{"formula": "BeCd₃Se₂Te₂", "sg": "P3m1", "xc": "PBE0@PBE", "theoretical E_g^dir [eV]": 1.788}
{"formula": "TaNbP2", "sg": "P3m1", "xc": "PBEsol", "formation energy [eV atom⁻¹]": -0.15}
{"formula": "Bi₆Se₅Te", "sg": "P3m1", "case": "-1% biaxial strain in the (0001) plane", "xc": "PBE+D3", "cell volume per atom [Å³ per atom]": 30.6}
{"formula": "Ca-Pb compound CaPb₃", "sg": "Pm3̄m", "xc": "PBEsol", "remark": "without LO-TO splitting", "highest phonon wavenumber at q = 0 (without LO–TO splitting) [1/cm]": 155}
{"formula": "gold copper germanide (Au₂CuGe₃)", "sg": "P3̄m1", "case": "-0.75% biaxial strain in the (0001) plane", "xc": "MACE-MPA-0 (machine-learned potential)", "strain energy per atom [meV per atom]": 0.758, "average in-plane stress (tensile positive) [GPa]": -0.857}
{"formula": "sphalerite (zinc(II) sulfide)", "case": "+1.5% biaxial strain in the (110) plane", "xc": "PBEsol", "remark": "without LO-TO splitting", "highest phonon wavenumber at q = 0 (without LO–TO splitting) [1/cm]": 273, "measured": "unstrained ZnS (F-43m): highest zone-centre phonon 276.9 cm⁻¹ (inelastic neutron scattering at room temperature)"}
{"formula": "Ta-Rh-Cu compound TaRhCu₂", "sg": "P4/mmm", "xc": "r2SCAN", "remark": "doubtful: it includes the strain energy of another functional's geometry", "formation energy [eV atom⁻¹]": -0.02}
{"formula": "ordered Cd₀.₅Zn₀.₅Cl₂", "case": "freestanding sheet, +1% biaxial strain in its plane", "xc": "r2SCAN", "electron affinity (EA) [eV]": 3.64}